Computed values

- skutterudite P$_{12}$Ru$_4$Y: r2SCAN+rVV10 E$_f$ -0.73 eV per atom
- orthorhombic Eu$_2$FIO [Cmme]: r2SCAN+rVV10 E$_f$ -3.08 eV per atom
- chalcopyrite AlCuTe$_2$: HSEsol E$_f$ -0.49 eV per atom
- ZrS3 [P21/m]: r2SCAN+rVV10 E$_f$ -1.44 eV per atom; vs experiment: formation enthalpy -619.8 kJ/mol, or -1.606 eV/atom (powder, assessed value from Chemical Thermodynamics of Zirconium)
- tetragonal Ba$_4$CrO$_5$ [P4/nmm]: r2SCAN+U E$_f$ -2.62 eV per atom
- hexagonal B$_{10}$Na$_2$Nb$_3$ [P6/mmm]: GGA-PBE E$_f$ -0.45 eV per atom
- orthorhombic MgSiSr [Pnma]: GGA-PBE E$_f$ -0.40 eV per atom
- cubic Li$_3$P$_4$U$_3$ [I$\bar{4}$3d]: GGA-PBE E$_f$ -0.39 eV per atom
- β-Ge$_3$N$_4$: r²SCAN E$_f$ -0.16 eV per atom; vs experiment: Ge3N4 (phase not stated): formation enthalpy -61.9 kJ/mol (298 K)
- trigonal BiF$_4$Na [P3]: r²SCAN E$_f$ -2.76 eV per atom
- tetragonal Bi$_2$CuO$_5$Tl$_2$ [P4]: r2SCAN+rVV10 E$_f$ -0.99 eV per atom
- orthorhombic Br$_3$GeTl [Pnma]: r2SCAN+rVV10 E$_f$ -0.74 eV per atom